Calculated properties

Fe3Ge in Fm-3m by LDA => density of electronic states g(E) within roughly 0.2 eV on either side of the Fermi level 1.029 states/eV per atom, Fermi velocity averaged over the Fermi surface 2.010 10⁵ m/s, spin polarisation near the Fermi level 10.68 %, largest single-site spin moment (m_max) 2.391 μB; vs experimental value: Fe3Ge (Pm-3m): ordered moment 2.2 μB (for Fe, magnetization and Mossbauer spectroscopy)
Cu4S3O in I-42m by LDA => density of electronic states g(E) within roughly 0.2 eV on either side of the Fermi level 0.414 states/eV per atom
RuSrBa2O6 in I4/m by PBEsol (remark: not the ground state) => density of electronic states g(E) within roughly 0.2 eV on either side of the Fermi level 0.539 states/eV per atom, spin polarisation near the Fermi level 89.69 %, second-order elastic constant C11 153.9 GPa, second-order elastic constant C12 91.51 GPa, second-order elastic constant C13 76.65 GPa, second-order elastic constant C33 221.2 GPa
CuLiC2 in P4/mmm by r2SCAN => density of electronic states g(E) within roughly 0.2 eV on either side of the Fermi level 0.032 states/eV per atom
NiHg in Pm-3m, -0.75% (001) biaxial strain by LDA => density of electronic states g(E) within roughly 0.2 eV on either side of the Fermi level 0.621 states/eV per atom, Fermi velocity averaged over the Fermi surface 5.382 10⁵ m/s
La2Ag2ZnHgGa4 in C222 by HISS => density of electronic states g(E) within roughly 0.2 eV on either side of the Fermi level 0.287 states/eV per atom
cubic Laves phase Cr2Nb by MS-B86bl => density of electronic states g(E) within roughly 0.2 eV on either side of the Fermi level 1.067 states/eV per atom
Sc3GeO in Pm-3m, lattice fixed to that of Sc3SnO by LDA => density of electronic states g(E) within roughly 0.2 eV on either side of the Fermi level 0.947 states/eV per atom
rhombohedral perovskite CuLaO3, -1.5% (10-10) biaxial strain by PBEsol => density of electronic states g(E) within roughly 0.2 eV on either side of the Fermi level 0.266 states/eV per atom, strain energy per atom 3.780 meV/atom, direction-averaged in-plane stress σip (positive for tension) -3.829 GPa
ZrTi2Se6 in P-3m1 by HSE06+D3(BJ) => density of electronic states g(E) within roughly 0.2 eV on either side of the Fermi level 0.075 states/eV per atom
Al2Pd4YLa in P-6m2 by HISS => density of electronic states g(E) within roughly 0.2 eV on either side of the Fermi level 0.412 states/eV per atom
Pt4Mo in I4/m, +1% (001) biaxial strain, out-of-plane dimension fixed by BLYP => density of electronic states g(E) within roughly 0.2 eV on either side of the Fermi level 0.932 states/eV per atom
A15 SnV3 in Pm-3n, +0.5% (001) biaxial strain by HSE06 => density of electronic states g(E) within roughly 0.2 eV on either side of the Fermi level 0.810 states/eV per atom, strain energy per atom 0.945 meV/atom, direction-averaged in-plane stress σip (positive for tension) 1.907 GPa
PdCu in P3m1 by r2SCAN => density of electronic states g(E) within roughly 0.2 eV on either side of the Fermi level 0.536 states/eV per atom, Fermi velocity averaged over the Fermi surface 5.715 10⁵ m/s, unscreened plasma energy averaged over polarisation directions 6.455 eV, ab-plane unscreened plasma frequency 6.858 eV, unscreened plasma frequency along c 5.560 eV, (ρλ)_avg over directions 8.135 10⁻¹⁶ Ω m²
ordered Sn0.375Si0.625 in R3m by PBEsol => density of electronic states g(E) within roughly 0.2 eV on either side of the Fermi level 0.032 states/eV per atom
W3N2 in R-3m by PBEsol => density of electronic states g(E) within roughly 0.2 eV on either side of the Fermi level 0.493 states/eV per atom, unscreened plasma energy averaged over polarisation directions 6.878 eV, ab-plane unscreened plasma frequency 8.253 eV, unscreened plasma frequency along c 2.389 eV, (ρλ)_avg over directions 7.838 10⁻¹⁶ Ω m², product of resistivity and electron mean free path in the ab plane 5.643 10⁻¹⁶ Ω m²